Computed values

According to DFT-r2SCAN, Pd7Te2Y (I4/mmm, No. 139) has a plasma frequency of 3.38 eV, a rms Fermi velocity of 4.19 ×10⁵ m/s, a resistivity times mean free path of 19.7 ×10⁻¹⁶ Ω m², a lowest plasma frequency of 3.19 eV, a highest plasma frequency of 3.48 eV and a resistivity times mean free path along best axis of 17.2 ×10⁻¹⁶ Ω m². At the DFT-r2SCAN level, AuIn3Pd12 (P4/mmm, No. 123) shows an electrons per atom (filled shells, Pd 4d) of 9.4, a band centre from the Fermi level (filled shells, Pd 4d) of -2.46 eV, an electrons per atom (filled shells, Au 5d) of 9.7, a band centre from the Fermi level (filled shells, Au 5d) of -4.22 eV, an electrons per atom (filled shells, In 5s) of 1.1 and a band centre from the Fermi level (filled shells, In 5s) of -6.16 eV. At the r²SCAN+rVV10 shifted to the HSE06 gap level, Ag2BaTe2 (I4/mmm, No. 139) shows a refractive index at 589 nm (across c) of 3.18 and a refractive index at 589 nm (along c) of 4.27. According to DFT-r2SCAN, RbLiU2S5 (I4/mcm) has a volume of 23.2 Å³/atom. At the r²SCAN+rVV10 level, Br3Cl6Cs2 (C2/c, No. 15) shows a mean Bader basin volume (Cs) of 37.6 Å³, a mean Bader basin volume (Br) of 31.9 Å³ and a mean Bader basin volume (Cl) of 31.2 Å³. At the r²SCAN+U level, F6FeGaK (C2/c, No. 15) shows an other spins edge below the valence band top of 1.92 eV and an other spins edge above the conduction band bottom of 0.12 eV. According to r²SCAN+rVV10, C6H6N2S (P21/c, No. 14) has a mean Bader charge (C) of 0.22 e, a mean Bader charge (H) of 0.22 e, a mean Bader charge (N) of -1.30 e and a mean Bader charge (S) of -0.02 e. At the r²SCAN+rVV10 level, C11H15N5O3 (P-1) shows an energy above hull of 133 meV/atom, a cohesive energy of 4.79 eV/atom and a density of 1.48 g/cm³. At the DFT-r2SCAN level, Pd2Sc2Si (C2/c, No. 15) shows a quadrupole coupling size (Pd) of 198 MHz, a highest NQR line (Pd) of 56.5 MHz, a field gradient Vzz (Si) of 1.19 ×10²¹ V/m² and a field gradient's asymmetry (Si) of 0.61. At the DFT-r2SCAN level, Al2EuGe (Pnma, No. 62) shows a volume of 21.6 Å³/atom. At the DFT-r2SCAN level, ErK3O7Si2 (P63/mcm, No. 193) shows an electron density of states mass of 0.57 m_e, an effective density of conduction states at 300 K of 1.1e+19 per cm³, a distance to the next conduction band of 0.55 eV, a hole mass of 2.1 m_e, a hole density of states mass of 2.5 m_e and an effective density of valence states at 300 K of 9.7e+19 per cm³. According to r²SCAN+rVV10, Cu2S4Ta (P-42m, No. 111) has a nearest neighbours (Ta–S) of 2.29 Å and a nearest neighbours (Cu–S) of 2.30 Å. At the DFT-r2SCAN level, AgGe4IrLa2 (Amm2, No. 38) shows an interband ε2 (0.5 eV) of 54, an interband ε2 (0.75 eV) of 52, an interband ε2 (1 eV) of 33, an interband ε2 (1.25 eV) of 24, an interband ε2 (1.5 eV) of 21 and an interband ε2 (2 eV) of 16. At the DFT-r2SCAN level, Fe6IrNi (P4/mmm, No. 123) shows a states at the Fermi level of 0.41 per eV per atom. At the r²SCAN+rVV10 level, SnGeI4 (P2/m) shows an electron effective mass of 0.36 m_e. In experiments on K2ReF8 (Pnma), the density is 4.35 g/cm³. At the DFT-r2SCAN level, potassium octafluororhenate(VI) (Pnma, No. 62) shows a shear modulus of 13.4 GPa, a Young's modulus of 34.5 GPa, a Poisson ratio of 0.29, a density of 4.41 g/cm³, a hydrostatic bulk modulus of 27.0 GPa and a universal anisotropy index of 0.45. At the DFT-r2SCAN level, Dy4FNa5O16Si4 (I-4, No. 82) shows a shear modulus of 55.7 GPa, a Young's modulus of 145 GPa, a Poisson ratio of 0.30, a density of 5.33 g/cm³, a hydrostatic bulk modulus of 119 GPa and a universal anisotropy index of 0.12. At the DFT-r2SCAN level, NiSiY2 (Amm2, No. 38) shows a field gradient Vzz (Ni) of 5.80 ×10²¹ V/m², a field gradient's asymmetry (Ni) of 0.56, a quadrupole coupling size (Ni) of 22.7 MHz, a highest NQR line (Ni) of 11.9 MHz, a field gradient Vzz (Si) of -0.90 ×10²¹ V/m² and a field gradient's asymmetry (Si) of 0.59. According to DFT-r2SCAN, Ga3ScZr5 (P63/mcm, No. 193) has a magnetisation of 0.078 T and a spin polarisation at Fermi level of 12 %. As measured, Y2S3 (P21/m) has a volume of 23.57 Å³/atom (293 K, diffraction). At the r²SCAN+rVV10 level, yttrium sulfide (Ia-3, No. 206) shows a volume of 25.4 Å³/atom. According to r²SCAN+rVV10, K2NbBr2Cl4 (C2/m) has a band centre from the valence band top (filled shells, Cl 3p) of -4.09 eV. According to DFT-r2SCAN, Y6RhP2S3 (C2/m) has an interband ε2 (0.5 eV) of 45, an interband ε2 (0.75 eV) of 31, an interband ε2 (1 eV) of 14, an interband ε2 (1.25 eV) of 9.1, an interband ε2 (1.5 eV) of 6.7 and an interband ε2 (2 eV) of 7.2. According to r²SCAN+U, Co2O7Pt2 (Fd-3m, No. 227) has a unscreened plasma energy of free electrons of 1.69 eV, a sunlight absorbed by an opaque piece of 71 %, a daylight through a 10 nm film of 81 % and a mean interband ε2 from 800 to 2500 nm of 13. At the DFT-r2SCAN level, TaW3 (Cmmm, No. 65) shows an absorption of a small sphere in water (400 to 700 nm) of 12 μm²/μm³ and an absorption of a small sphere in water (700 to 1350 nm) of 4.2 μm²/μm³. According to DFT-r2SCAN, GdRuO4 (C2/c) has a volume of 12.3 Å³/atom. At the r²SCAN+rVV10 level, C13H16ClN5O3PtS (P-1, No. 2) shows a cohesive energy with spin-orbit coupling of 4.65 eV/atom. According to DFT-r2SCAN, B2Hf2MgRu5 (P4/mbm, No. 127) has a mean Bader basin volume (Mg) of 4.9 Å³, a mean Bader basin volume (Hf) of 12.4 Å³, a mean Bader basin volume (Ru) of 17.9 Å³ and a mean Bader basin volume (B) of 7.6 Å³. At the DFT-r2SCAN level, Ag3Ba2P4 (Ibam, No. 72) shows a mean Bader charge (Ba) of 1.37 e, a mean Bader charge (Ag) of 0.06 e and a mean Bader charge (P) of -0.73 e. According to r²SCAN+rVV10 shifted to the HSE06 gap, C10H15ClN4OSZn (P-1) has a calculated onset above band gap of 0.07 eV, an onset of direct absorption at 10 per μm of 2.80 eV, a direct absorption at 589 nm of 0.00 per μm and an efficiency of an ideal solar cell 0.5 μm thick by direct absorption of 6.8 %. As measured, F8N4P4 (P21/c) has a refractive index of 1.379 (monoclinic, single crystal, least principal value). According to r²SCAN+rVV10 shifted to the HSE06 gap, F8N4P4 (P21/c, No. 14) has a refractive index at long wavelengths of 1.53, an electronic permittivity of 2.33, a refractive index at 589 nm of 1.54, a birefringence at long wavelengths of 0.093, a birefringence at 589 nm of 0.098 and a Abbe number of 72. According to r²SCAN+rVV10, C15H10ClN3O5 (P-1, No. 2) has a formation energy of -0.14 eV/atom. According to DFT-HSE06, Cu2MoO4 (Fddd, No. 70) has a calculated band gap of 2.06 eV.